WCoPt2 [I4/mmm], (100) surface, 7.5 Å film; r2SCAN+rVV10; WF 5.2 eV
Au2SnSb2 [R-3m], (0001) slab, 8.0 Å film; MS-B86bl; WF 4.2 eV
Sr3Al2Sn2 [Immm], (100) slab, 11.1 Å film; hybrid DFT (HSE06); WF 3.6 eV
Ti2Ta, (10-11) film, about 9 Å thick, with Zr for the outermost Ti; WC; WF 4.3 eV
Sc6IrSb2 [P-62m], (10-10) surface, 6.6 Å film; hybrid DFT (HSE06); WF 3.2 eV
Nb2S [C2/m], (100) slab, 13.6 Å film; DFT (PBEsol); WF 4.0 eV
NiSi, (001) film, about 8 Å thick, with Co for the outermost Ni; DFT (PBEsol); WF 4.6 eV
NiAl12 [Im-3], (001) surface, 11.2 Å film; DFT-LDA; WF 4.2 eV
TiMoN [I41md], (110) surface, 4.4 Å film; DFT (r2SCAN); WF 3.6 eV
hcp Co, (0001) slab, 6.0 Å film; DFT-LDA; WF 5.4 eV; vs experiment: work function = 5.1 eV (hcp, (0001) face, 300 K, photoemission)
Co2Ag [P-3m1], (10-11) slab, 4.5 Å film; DFT (PBEsol); WF 4.9 eV
TaMoN [Cm], (010) surface, 5.9 Å film; DFT (r2SCAN) (remark: doubtful: the cells may differ in a second way, such as a distortion that only some of them made, so their differences needn't come from the stated change); WF 3.3 eV
TaNbAgS4, Ag_Nb^0 in a sheet, 28-atom cell; DFT (r2SCAN) (remark: doubtful); WF 5.5 eV
UAs2 [P4/nmm], (100) slab, 7.8 Å film; PBEsol+SOC; WF 4.3 eV
RhNi2Al3 [P4/mmm], (101) slab, 13.8 Å film; r2SCAN+rVV10; WF 4.4 eV
InGeTe3 [P2_1/m], (010) slab, 10.6 Å film; DFT-LDA; WF 5.2 eV
Ca3RhCu [Pmmn], (001) slab, 12.9 Å film; DFT (PBEsol); WF 3.3 eV
ScPdIn2 [Cmcm], (001) slab, 7.3 Å film; HSE12s (remark: doubtful: the differences between the cells may be largely numerical noise or rounding); WF 4.0 eV
ZrAg2In [P4mm], (110) slab, 9.0 Å film; MS-PBEl; WF 3.9 eV
Zr3N2 [R-3c], (0001) surface, 7.8 Å film; DFT (PBEsol); WF 4.4 eV
ThRuSi3 [I4mm], (100) slab, 4.2 Å film; DFT (PBEsol); WF 4.3 eV
IrCu [P4/nmm], (101) surface, 10.1 Å film; r2SCAN+SOC; WF 5.0 eV
AuSn4Sb [C2/c], (001) slab, 8.8 Å film; DFT (PBEsol); WF 4.2 eV
Rh5CoAl4, (110) film, about 8 Å thick; hybrid DFT (HSE06); WF 4.7 eV
ScGa [Cmcm], (100) surface, 15.8 Å film; DFT-LDA; WF 3.7 eV
TaPd [P4/nmm], (110) slab, 7.0 Å film; r2SCAN+SOC; WF 4.5 eV
HfPtPd2 [Cmcm], (001) slab, 9.2 Å film; hybrid DFT (HSE06); WF 4.9 eV
Zr3S [Cmcm], (010) surface, 15.0 Å film; DFT (r2SCAN); WF 3.8 eV
AlB2N2P [I-4m2], (100) slab, 4.5 Å film; HISS (remark: doubtful); WF 4.8 eV
Li4SrBi2 [R-3m], (10-10) surface, 6.9 Å film; hybrid DFT (HSE06); WF 3.2 eV
Hf8Al [I4/mmm], (001) slab, 6.4 Å film; MS-PBEl; WF 3.7 eV
Mn2As, (110) film, about 8 Å thick; DFT (PBEsol) (remark: doubtful); WF 4.5 eV